Calculated properties

[HSE06] Pt2NiPdSe8 (P-1) (remark: doubtful: it includes the strain energy of another functional's geometry): formation energy = -0.38 eV/atom
[r²SCAN] cubic NbRuCo4 (F-43m): net magnetic moment = 1.24 μB/atom
[r²SCAN] PtNiCu2Al6 (P3m1), +1% biaxial strain in the (0001) plane, other dimensions held: density of states within about 0.2 eV of the Fermi level = 0.183 states/eV per atom, energy relative to the unstrained cell = 2.795 meV/atom, mean in-plane stress, positive in tension = 3.076 GPa
[r²SCAN] rhombohedral BiAlCl6 (R-3): formation energy = -1.38 eV/atom
[HSE06] tetragonal CaPb2Se3 (I4/mmm): calculated smallest direct gap = 1.474 eV
[r2SCAN+D3(BJ)] hexagonal InGaSeTe (P-6m2): calculated smallest direct gap = 0.327 eV
[MS2] rock-salt yttrium nitride (Fm-3m): volume = 14.5 Å³/atom; vs measured: volume 14.65 Å³/atom (diffraction)
[HSE06] hexagonal LaRhZn (P-62m): density of states within about 0.2 eV of the Fermi level = 0.376 states/eV per atom
[PET-OMat-S (machine-learned potential)] cubic TaF3Cl (Pm-3m): elastic constant C11 = 365.8 GPa, elastic constant C12 = 31.23 GPa, elastic constant C44 = -3.02 GPa
[r2SCAN+rVV10] 2H-tungsten ditelluride, pressurized to 4 GPa: calculated band gap = 0.76 eV; vs measured: WTe2 (1T' monolayer, Pmn21): band gap 0.06 eV (monolayer, film, doped, ARPES)
[LDA] trigonal Cd2ZnS2Se (P3m1), pressurized to 6 GPa: hole mass (harmonic mean over directions) = 0.294 m_e
[r²SCAN] orthorhombic Ta2Zn (Fmmm), ε_[010] = -1%, uniaxial: volume = 16.8 Å³/atom